NiFeV4O12 [P-1]
functional: r2SCAN meta-GGA
bulk modulus: 60 GPa

Na4CuTeO6 [C2/c], neutral vacant oxygen site (Va(O))
functional: r2SCAN meta-GGA
change in net magnetic moment per vacancy: 0.00 μB

(010) Sc2Ta3Ge4 surface [Pnma]
functional: r2SCAN meta-GGA
remark: on (010), with the saddle 0.83 eV below the gas
Ea(H2O(g) dissociative adsorption, r2SCAN): 0.00 eV

ZrSnS3 [Pnma]
functional: the study of doping limits (r2SCAN+rVV10, against HSE06's band edges)
p-type doping limit relative to the valence band maximum: 0.14 eV
n-type dopability limit below the conduction-band minimum (CBM): -0.20 eV
lower of the n-type and p-type doping limits: -0.20 eV

La2ZnTiO6 [P21/c]
functional: HSE06 hybrid DFT
volume per atom: 12.3 A^3/atom
experimental value: volume 12.33 Å³/atom (diffraction)

Cs2CaF4 [I4/mmm]
functional: TDDFT on the F centre (PBE0, in an embedded cluster)
band-averaged optical absorption energy of the F centre calculated with TD-DFT: 2.75 eV
TD-DFT energy of the lowest component of the F-centre absorption band: 2.57 eV
TD-DFT splitting of the F-centre absorption band: 0.55 eV

MnNiRhSn [F-43m]
functional: r2SCAN meta-GGA
maximum magnetic moment on an individual atom: 3.97 μB
saturation magnetization: 0.99 T
magnitude of the spin polarisation of the Fermi-level density of states: 56 %
energy change from FM to the most stable non-FM ordering: 39 meV per magnetic atom
experimental value: MnNiRhSn (L2_1 Heusler, Fm-3m): saturation moment per atom 1.01 μB

RbHf2N3 [I4/mmm]
functional: r2SCAN meta-GGA
formation energy from the elements: -1.54 eV per atom

MoRu2 [C2/m], (20-1) surface
functional: RPBE
*CO adsorption energy ΔE from RPBE: -1.667 eV

ordered AlSb0.5P0.5 [I-42d]
functional: r2SCAN meta-GGA
high-frequency dielectric constant ε∞ (r2SCAN): 9.05

ScNiGa5 [P4/mmm]
functional: r2SCAN+rVV10
formation energy from the elements: -0.48 eV per atom

tetragonal barium peroxide, against: CdTe
functional: DD-RSH-CAM
calculated Eg (DD-RSH-CAM): 5.65 eV

stannite-type CuZn2GaSe4
functional: r2SCAN+rVV10
calculated minimum direct energy gap: 1.07 eV

(001) HfTaN surface [P4/nmm]
functional: RPBE
remark: on (001), C next to Hf and N, O to Hf
RPBE activation energy for CO dissociation from the gas phase: 0.93 eV
RPBE activation energy for CO* dissociation: 1.65 eV
RPBE transition-state energy for CO dissociation: 0.93 eV
E_ads(dissociated CO, adjacent fragments, RPBE): 0.75 eV

La6TaO12 [P-1]
functional: PBE0
remark: the magnetic order is undecided
maximum magnetic moment on an individual atom: 0.48 μB
saturation magnetization: 0.04 T
energy change from FM to the most stable non-FM ordering: 0.0 meV per magnetic atom

InSiS3 [P-31m]
functional: r2SCAN meta-GGA
calculated minimum direct energy gap: 2.37 eV